## ordered Ga0.5Al0.5N in P4/mmm, +0.75% uniaxial strain along [110]
PBE0@PBE results
calculated electronic band gap: 3.06 eV

## Föppl-structure LiO, at 3 GPa
r²SCAN+rVV10 results
calculated electronic band gap: 2.78 eV
experimental value: LiO (P63/mmc) at ambient pressure: optical gap 3.0 eV (powder, 295 K, UV/Vis diffuse reflectance)

## T2-Al2MgC2, +2% uniaxial strain along [11-20]
GGA-PBEsol results
calculated electronic band gap: 1.51 eV

## In2AlN3 in I-4m2
GW (G₀W₀@PBE) results
calculated electronic band gap: 1.12 eV

## B1 LiCl, at 6 GPa
GW (G₀W₀@PBE) results
calculated electronic band gap: 9.56 eV
experimental value: LiCl (NaCl structure, Fm-3m) at ambient pressure: band gap 9.4 eV

## CdK4P2 in R-3m
PBE0@PBE results
calculated electronic band gap: 2.12 eV

## ordered Mg0.75Zn0.25O in Pm-3m, -1% biaxial strain in the (001) plane
r²SCAN results
calculated electronic band gap: 3.05 eV

## wurtzite BP in P63mc
HSE results
calculated electronic band gap: 1.70 eV
experimental value: BP (zinc blende, F-43m): band gap 2.0 eV

## cubic CdF2, +1.6% biaxial strain in the (001) plane, other dimensions held
AM05 results
calculated electronic band gap: 2.85 eV
experimental value: unstrained CdF2 (Fm-3m): band gap 8.0 eV (approximate)

## β-Cu2BaS2, +1.5% biaxial strain in the (001) plane
GGA-PBEsol results
calculated electronic band gap: 0.26 eV
experimental value: unstrained Cu2BaS2 (α, Pnma): band gap 2.3 eV

## WNbC in R3m, on the lattice of WMoC
r²SCAN results
calculated electronic band gap: 0.00 eV

## Zr2CB in P-3m1, on the lattice of Zr2CN
GGA-PBEsol results
calculated electronic band gap: 0.00 eV